Simulation summary

- tetragonal Zr2Ta2C3N [No. 139]: DFT (r2SCAN) formation energy -1.08 eV atom⁻¹
- orthorhombic Ba3ScSb3 [No. 64]: DFT (r2SCAN) ε_elec from r2SCAN 8.30
- orthorhombic barium orthotitanate (Ba2TiO4) [No. 42]: the study of doping limits (r2SCAN, against HSE06's band edges) p-type pinning energy relative to the VBM 0.84 eV, n-type pinning energy below the CBM -1.09 eV
- orthorhombic W4BeB4 [No. 63], (101) facet: DFT (r2SCAN) surface energy 2.45 J m⁻²
- tetragonal LaYPd5Si2 [No. 123], (001) facet: DFT (r2SCAN) surface energy 1.47 J m⁻²
- orthorhombic Sc4SbS2 [No. 63]: DFT (r2SCAN) theoretical bandgap 0.00 eV
- monoclinic (H3O)2(NO2)(NO3)3 [No. 4]: r2SCAN+rVV10 formation energy -0.57 eV atom⁻¹
- hexagonal magnesium hafnate (MgHfO3) [No. 185]: hybrid DFT (HSE06) theoretical bandgap 6.39 eV
- B2 TaMo, (210) facet: DFT (r2SCAN) work function 4.06 eV
- rhombohedral BaHfAs2 [No. 166]: DFT (r2SCAN) magnetic moment 0.00 Bohr magnetons per atom
- orthorhombic vanadium(III) bromide (VBr3) [No. 70], (111) facet: RPBE (remark: relaxed again to an a axis 12% longer than its try's) H adsorption energy (RPBE) 1.09 eV
- orthorhombic Li3Mg2NbO6 [No. 70]: G0W0 with spin-orbit coupling theoretical bandgap 6.16 eV
- rutile tin dioxide [No. 136]: DFT (r2SCAN) volume per atom 12.1 Å³ per atom; vs lab value: volume 11.92 Å³/atom (diffraction)
- cubic Ni2BeSi [No. 225], (110) facet, no spin: DFT (r2SCAN) work function 5.05 eV
- orthorhombic Li3B2N2 [No. 71], (301) facet: r2SCAN+rVV10 surface energy 0.71 J m⁻²
- triclinic PmCd2F7 [No. 2], H_i defect: the study of a defect in HSE06 (with r2SCAN+rVV10's lattice and size correction) (remark: 4f levels left out) depth of the hydrogen interstitial donor level below the conduction band edge, from HSE06 0.14 eV, HSE06 acceptor ionisation energy of the defect, measured from the top of the valence band 5.41 eV, HSE06 energy separation between the deepest defect level and the nearest band edge 0.14 eV, HSE06 formation energy of H_i⁺ at the VBM (H2 gas reference) -3.22 eV